Calculated properties

According to PBE, Ni3MgCaSi (R3m, No. 160) has a V/N of 14.6 Å³/atom.
At the r2SCAN level, Mn2RbAsPo (I4mm, No. 107) shows a heat of formation of -0.67 eV atom⁻¹.
According to r2SCAN+U, FeCs3O4 (Cmm2, No. 35) (remark: the magnetic order is undecided) has a net magnetic moment μ of 0.38 μB/atom.
At the r2SCAN level, SrSO4 (P6_222, No. 180) shows a net magnetic moment μ of 0.00 μB/atom.
According to r2SCAN, PrK3S3 (R3c, No. 161) has a heat of formation of -1.74 eV atom⁻¹.
According to r2SCAN, Ga3NiCoLi3 (R3m, No. 160) has a heat of formation of -0.26 eV atom⁻¹.
According to r2SCAN+rVV10, Ni2SrP2 (I4/mmm, No. 139) has a heat of formation of -0.88 eV atom⁻¹.
According to r2SCAN, NiLiPO4 (Cmcm, No. 63) has a V/N of 9.5 Å³/atom. Experiment gives NiLiPO4 (Pnma) a volume of 9.81 Å³/atom (diffraction).
At the PBE level, BeP2O6 (I212121) shows a net magnetic moment μ of 0.00 μB/atom.
According to HSE06, TaSBr (R3m, No. 160) has a calculated smallest direct band-gap energy E_g,dir of 1.28 eV.
At the r2SCAN level, TiBH (R-3m, No. 166) shows a rigidity modulus of 158 GPa and a Young's modulus of 377 GPa.
At the r2SCAN level, Ta2O5 (C2, No. 5) shows a heat of formation of -2.68 eV atom⁻¹. Experimentally, Ta2O5 (phase not stated) has a formation enthalpy of -486 kcal/mol, or -3.011 eV/atom (298 K).
At the r2SCAN level, β-BiF3 shows a heat of formation of -2.59 eV atom⁻¹. When it is measured, the formation enthalpy is -899.6 kJ/mol (solution calorimetry).
According to r2SCAN, CrCa3N3 (R-3, No. 148) has a V/N of 15.4 Å³/atom. Measurements on CrCa3N3 (Cmcm) find a volume of 15.72 Å³/atom (diffraction).
According to PBE, AuLaO (R-3m, No. 166) has a V/N of 21.7 Å³/atom.
According to r2SCAN+U, TcVLa2O6 (R-3, No. 148) has a heat of formation of -2.98 eV atom⁻¹.
According to r2SCAN+U, FeBa3O5 (Pnma, No. 62) has a largest site-resolved magnetic moment of 3.06 Bohr magnetons, a net magnetization of 0.00 T and an energy of the lowest non-ferromagnetic order relative to the ferromagnetic state of -2 meV per magnetic atom.
According to r2SCAN+rVV10, Zn2CuCa2P3 (P6_3/mmc, No. 194) has a V/N of 18.5 Å³/atom. Experimentally, it has a volume of 19.04 Å³/atom (diffraction).
According to r2SCAN, LiCdGaF6 (P-31c) has a crystallographic density D_x of 4.75 g/cm³, an E_compound − E_competing phases of -17 meV/atom and an E_coh per atom of 4.05 eV atom⁻¹.
According to r2SCAN+rVV10, Ga(SO4)F (P1) has a rigidity modulus of 24 GPa and a Young's modulus of 62 GPa.
At the PBE level, Al6Ni5Ti4Li5 (I-4m2, No. 119) shows a V/N of 13.1 Å³/atom.
At the a learned potential, on a structure that the potential relaxed and DFT didn't level, ZnK2Si (Cmcm, No. 63) shows an equilibrium volume V_0 from ML force field relaxation only (no DFT relaxation) of 30.02 Å³/atom, an energy of formation ΔE_f from a machine-learned interatomic potential at the geometry optimized with that potential rather than DFT of -0.032 eV atom⁻¹ and a ΔE_MLIP vs. competing phases (MLIP-relaxed, not DFT-relaxed) of 22 meV/atom.
At the HSE06 level, AuCuCs2S2 (C2/m, No. 12) shows an E_g (HSE06) of 2.61 eV.
According to r2SCAN+U+rVV10 fit to orders, VCl2 (Pnn2) (transition: Néel) has a Weiss temperature θ from a fit to spin-configuration energies of -447 K, a magnon bandwidth from energy mapping of 114 meV and a spin-wave speed c from a spin model fitted to the energies of magnetic orderings of 17.8 km s⁻¹. Measurements on VCl2 (CdI2 type, P-3m1) find a Curie-Weiss temperature of -437 K (from high-temperature susceptibility, magnetic susceptibility).